Calculated properties

In the lab, Nd (P63/mmc) shows a volume of 34.18 Å³/atom (diffraction). At the DFT-r2SCAN level, dhcp neodymium shows a mean atomic volume of 36 Å³ per atom.
At the DFT-r2SCAN level, La3Ni4Ge4 (space group Immm) shows a magnetization M of 0.0 μB per atom.
According to r²SCAN+U, HT-lithium cobaltate (element: Li) has an energy above hull after full Li removal of 186 meV/atom.
According to DFT-PBEsol, KNi4Be2As2 (space group P4/mmm) has a density of 5.65 g/cm³ and a total DOS at the Fermi energy of 0.40 per eV per atom.
At the DFT-r2SCAN level, Ba3 Co2 Gd2 O10 (space group P321, trigonal) shows a density of 5.09 g/cm³, a signed distance to the hull of all other phases (positive above) of 118 meV/atom and an atomisation energy per atom of 5.58 eV atom⁻¹.
According to DFT-r2SCAN, Cd1 Na1 S4 Sb1 (space group I-4, tetragonal) has a mean atomic volume of 27 Å³ per atom.
At the DFT-HSE06 level, ScInO3 (space group R-3) shows a calculated E_g^dir of 5.09 eV.
At the DFT-PBEsol level, Gd1 Mn2 Na3 O6 (space group P-1, triclinic) shows a density of 5.00 g/cm³.
According to rev-vdW-DF2, B1 F1 S1 (space group R3m, rhombohedral) has a mean atomic volume of 14 Å³ per atom.
Experimentally, V3O5 (low-temperature phase, P2/c) has a density of 4.72 g/cm³ (298 K, calculated from X-ray cell). According to r²SCAN+U, high-temperature trivanadium pentoxide has a density of 4.72 g/cm³ and a total DOS at the Fermi energy of 0.113 per eV per atom.
At the DFT-PBE level, As1 Cs2 Li1 O4 (space group Cmc21, orthorhombic) shows an E_form of -1.8 eV atom⁻¹.
According to r²SCANh, Li1 O1 Te1 Y1 (space group P4/nmm, tetragonal) has an E_form of -2.5 eV atom⁻¹.
According to DFT-PBE, A15 Cr3Ir has a site magnetic moment (max.) of 1.04 Bohr magnetons, a magnetization of 0.00 T, an abs((N_↑ − N_↓)/(N_↑ + N_↓)) at E_F of 0.0 % and a FM stabilisation energy against the most favourable competing order of -17 meV per magnetic atom.
According to the learned potential PET-OMATPES, Cs2KOsO6 (space group Fmm2) has an E(lowest other structure found) − E(crystal) with both relaxed by an MLIP alone of 1 meV/atom.
Experiment gives LiMnO2 (Pmmn) a volume of 9.23 Å³/atom (diffraction). According to r²SCAN+U+rVV10, lithium manganese dioxide (space group P21, monoclinic) has a mean atomic volume of 9 Å³ per atom.
According to r²SCANh, H1 Lu3 O10 Ta2 (space group Pc, monoclinic) has a calculated band gap of 4.9 eV.